{"compound": "FNbSe", "space_group": "No. 186", "method": "DFT (r2SCAN)", "ρ [g/cm^3]": 5.88, "decomposition energy ΔEd (compound minus competing phases) [meV/atom]": 179, "atomization energy per atom [eV per atom]": 5.04}
{"compound": "Sr2CrOsO6", "space_group": "P4/nnc", "method": "r2SCAN+U", "maximum on-site magnetic moment [μ_B]": 2.26, "Js [T]": 0.00, "E(lowest non-FM order) − E(FM) [meV per magnetic atom]": -239, "expt.": "Sr2CrOsO6 (R-3): ordered moment 2.03 μB (for Cr, give or take 0.3, at 2 K, by neutron diffraction, on a powder); Sr2CrOsO6 (R-3): saturation moment per atom 0.022 μB (polycrystal, 4.5 K, vibrating-sample magnetometry up to 35 T)"}
{"compound": "BaCu₂Sn₂", "space_group": "No. 12", "system": "compare: mixture", "method": "DFT-PBE", "equilibrium volume V0 (GGA-PBE) [Å3/atom]": 24.67, "PBE formation energy [eV per atom]": -0.354}
{"compound": "Cs2CdI4", "space_group": "C2221", "system": "gap: HSE06, wavelength: 589, thickness: 500", "method": "r2SCAN+rVV10", "calculated Kane energy parameter of the lowest vertical band-to-band transition [eV]": 3.21}